Simulation summary

ordered Hf₀.₅Zr₀.₅O₂ in P2₁/m / PBE0@PBE / calculated minimum direct energy gap 7.072 eV
KO3Cl, (010) film, about 11 Å thick, with S for the outermost O / DFT-HSE06 / calculated minimum direct energy gap 4.713 eV
orthorhombic InS / HSE06@PBE / calculated minimum direct energy gap 2.252 eV [measured: smallest direct gap 2.58 eV (orthorhombic, single crystal, 10 K, optical absorption)]
BiCsF₆ in R-3 / HSE06@PBE / calculated minimum direct energy gap 5.454 eV
CdMg₂S₅Zn₂ in R3m / HSEsol / calculated minimum direct energy gap 2.810 eV
In6P3SbAs2 in P31m, (10-10) surface, 19.2 Å film / DFT-PBEsol / calculated minimum direct energy gap 0.511 eV
Ge2N2O in Cmc21, (010) surface, 5.8 Å film / PBE+D3(BJ) / calculated minimum direct energy gap 1.614 eV
beta-Ga₂O₃, (100) facet, film thickness 12.1 Å / HSE06@PBE / calculated minimum direct energy gap 3.654 eV [measured: bulk Ga2O3 (β, monoclinic, C2/m): smallest direct gap 4.76 eV]
ordered SnS₀.₅Se₁.₅ in P2₁/m, ultrathin sheet, number of layers: 2 / PBE0@PBE / calculated minimum direct energy gap 2.245 eV
ordered In₀.₂₅Al₀.₇₅As in Cm, (010) facet, film thickness 10.2 Å / HSE06@PBE / calculated minimum direct energy gap 2.286 eV
zinc-blende AlN, (110) facet, film thickness 4.6 Å / DFT (LDA) / calculated minimum direct energy gap 2.131 eV [measured: AlN (F-43m): smallest direct gap 5.93 eV (film, spectroscopic ellipsometry)]
ordered Sc₀.₅Al₀.₅N in P4/mmm, (110) facet, film thickness 8.7 Å / DFT-PBE / calculated minimum direct energy gap 1.419 eV
MgCd3S2Se2 in Cm, (010) surface, 4.2 Å film / HSE06@PBE / calculated minimum direct energy gap 3.186 eV
BGaP₂ in P3m1, (11-20) facet, film thickness 7.0 Å / DFT-HSE06 / calculated minimum direct energy gap 1.880 eV
BiSbTe₃ in C2/m, ultrathin sheet, number of layers: 2 / DFT (LDA) / calculated minimum direct energy gap 0.502 eV
YSc2N3 in Cmcm, (001) surface, 7.0 Å film / B3LYP / calculated minimum direct energy gap 1.802 eV